DFT results

Compound; Space group; Case; Theory; Result; experimental value
orthorhombic IrNiCu2; #25; -; optPBE-vdW; enthalpy of formation 0.08 eV atom⁻¹; -
tetragonal ZrPt2Ni; #123; -; LDA; enthalpy of formation -0.91 eV atom⁻¹; -
monoclinic Sn5Ge4Pb3; #8; -; PBEsol; incompressibility 42 GPa; -
tetragonal Ti3Ni2Ga; #123; -; r2SCAN; density of electronic states g(E) within roughly 0.2 eV on either side of the Fermi level 0.995 states/eV per atom; -
rhombohedral LiThNSe; #166; sheared by +4.5% between the [11-20] and [1-100] axes; HSE06; lowest optical-branch frequency at the BZ center (negative for an imaginary mode) 83.95 cm⁻¹; -
rhombohedral In2Ga3P4Sb; #160; -; BEEF-vdW; V/N 25.2 Å³ per atom; -
trigonal MgZn2O3; #156; -; PET-OMAD-S+D3(BJ) (machine-learned potential); V/N 11.6 Å³ per atom; -
tetragonal IrSe2; #136; -; GAM; V/N 21.7 Å³ per atom; IrSe2 (Pnma): volume = 19.35 Å³/atom (diffraction)
cubic MgSc2Zn; #225; -; PBEsol; incompressibility 64 GPa; -
tetragonal In2AlNAs2; #119; +0.5% equibiaxial strain in (001); r2SCAN; V/N 21.9 Å³ per atom; -
hexagonal diamond Si; -; -1.5% equibiaxial strain in (0001); SCC-DFTB (tight binding); V/N 19.9 Å³ per atom; unstrained Si (Fd-3m): volume = 20.02 Å³/atom (298 K, diffraction)
monoclinic MgZnCd2Te4; #8; +1.5% equibiaxial strain in (010); DD-r2SCANH; theoretical lowest direct bandgap 2.151 eV; -
Hf3N4; Fd-3m; -; r2SCAN; "unit-cell parameter a 9.042 Å; density 10.63 g cm⁻³; average distance from each atom to its closest neighbor 2.111 Å"; Hf3N4 (cubic (c-Hf3N4), I-43d): density = 13.06 g/cm³
tetragonal Ti3Cu4; #139; +1% equibiaxial strain in (001); r2SCAN; lowest optical-branch frequency at the BZ center (negative for an imaginary mode) 114.9 cm⁻¹; -
alpha-AgGaO2; R-3m; -; r2SCAN; "onset energy of strong light absorption (abs. coeff. 10/μm) 3.370 eV; spectral reflectance at 589 nm 18.37 %; n(589 nm) 2.500; extinction coefficient at 589 nm 0.000; n(193 nm) 1.088; extinction coefficient at 193 nm 0.934"; -
monoclinic La2TaNbSe8; #5; -; PET-OMAD-S (machine-learned potential); "Hill shear modulus 15.13 GPa; E_Hill 41.08 GPa; Voigt-Reuss-Hill Poisson ratio ν_VRH 0.358; vL (polycrystal) 3.285 km s⁻¹; vt (polycrystal) 1.545 km s⁻¹; elastic Debye temperature θD 175.1 K"; -
Al2NP; R3m; -3% biaxial strain in the (0001) plane; LDA; V/N 14.0 Å³ per atom; -
hexagonal ZrPdIn; #194; -; PBEsol; "density of electronic states g(E) within roughly 0.2 eV on either side of the Fermi level 0.515 states/eV per atom; Hill shear modulus 48.98 GPa; E_Hill 130.8 GPa; Voigt-Reuss-Hill Poisson ratio ν_VRH 0.336; vL (polycrystal) 4.595 km s⁻¹; vt (polycrystal) 2.286 km s⁻¹"; -
orthorhombic Si4CGe3; #38; P = 9 GPa; AM05; density of electronic states g(E) within roughly 0.2 eV on either side of the Fermi level 0.082 states/eV per atom; -
orthorhombic Hf2WAu; #65; -; r2SCAN; "unit-cell parameter a 4.770 Å; unit-cell parameter b 4.763 Å; lattice parameter c 6.627 Å; density 16.27 g cm⁻³; average distance from each atom to its closest neighbor 2.876 Å; average distance from Au to its 8 nearest neighbors 2.957 Å"; -
orthorhombic Cu2HgPbSe2Te2; #42; -; PET-OMAD-S (machine-learned potential); V/N 27.6 Å³ per atom; -
orthorhombic W3Ta4Mo5; #44; -; r2SCAN; "density 14.85 g cm⁻³; average distance from each atom to its closest neighbor 2.757 Å; unit-cell parameter a 4.522 Å; unit-cell parameter b 13.57 Å; lattice parameter c 6.399 Å; average distance from Mo to its 8 nearest neighbors 2.767 Å"; -
orthorhombic FeNO2F6; #65; P = 6 GPa; rVV10; magnetic moment 0.30 μB per atom; -
HP1-SiS2; -; +2.4% uniaxial deformation along [010], cell otherwise fixed; HSE06+D3; "average distance from each atom to its closest neighbor 2.124 Å; smallest first-neighbour distance of silicon 2.122 Å; distance from silicon to the furthest atom in its first coordination sphere 2.134 Å"; -